Calculated properties

## ZrCuGa (space group Imm2), Cu$_{Ga}^{0}$, 24-atom supercell
rev-vdW-DF2 results
N(E) within ~0.4 eV of E$_{F}$: 0.726 states/eV per atom

## RhIn$_{5}$ (space group I4/mcm), Va$_{In}^{0}$ (9-fold site), In-rich case, periodic cell with 24 atoms
PET-OMAD-S (machine-learned potential) results
energy of formation: 0.64 eV

## monoclinic WO3 (space group P21/c), Ge substituting for W (site 2 of 2), 1 in 8
DD-r2SCANH results
computed width of the largest electronic gap close to E$_{F}$: 2.895 eV
computed HOMO-LUMO energy gap ΔE$_{HL}$: 2.895 eV
total magnetic moment per cell: 2 μB
largest on-site spin moment: 0.801 μB
measured: undoped WO3 (P21/c): band gap = 2.6 eV

## HfPtGa$_{6}$ (space group R-3m), Hf$_{i}^{0}$, 32-atom cell, μ$_{i}$ = μ$_{i}$(pure element)
DFT-r2SCAN results
energy of formation: -0.17 eV

## Ti$_{5}$Se$_{4}$ (space group I4/m), Cr$_{Ti}$ (7-fold site), site fraction 1/15
DFT-r2SCAN results
N(E) within ~0.4 eV of E$_{F}$: 0.678 states/eV per atom

## Te (space group P3121)
PET-OMAD-S (machine-learned potential) results
average volume per atom: 31.8 Å3/atom
measured: volume = 33.94 Å³/atom (diffraction)

## Y$_{3}$PdZn$_{3}$Ge$_{2}$ (space group P-62m)
DFT-r2SCAN results
E$_{form}$: -0.82 eV per atom

## ordered SrS$_{0.25}$Se$_{0.75}$ (space group P2/c)
DFT-HSE06 results
computed width of the largest electronic gap close to E$_{F}$: 3.145 eV
computed HOMO-LUMO energy gap ΔE$_{HL}$: 3.145 eV

## (001) Au$_{5}$Ag$_{6}$Zn surface (space group Immm), 12.0 Å thick layer
DFT-r2SCAN results
γ$_{surf}$: 1.00 J/m²

## MoGaO$_{4}$ (space group I4$_{1}$md)
DFT-PBEsol results
remark: doubtful: the moment doesn't fit the electron count, so bands are partly filled on this k-mesh
N(E) within ~0.4 eV of E$_{F}$: 0.399 states/eV per atom
electron spin polarization in an energy window around E$_{F}$: 41.19 %
largest on-site spin moment: 0.515 μB

## Ge$_{4}$BiSb$_{3}$S$_{4}$Te$_{6}$ (space group Cm)
r2SCAN+rVV10 results
remark: doubtful: it includes the strain energy of another functional's geometry
E$_{form}$: -0.11 eV per atom

## Ruddlesden–Popper Sr3Ti2O7 (space group I4/mmm), Bi substituting for Ti, 1 in 8
PET-OMat-S+D3(BJ) (machine-learned potential) results
substitutional energy: 8.19 eV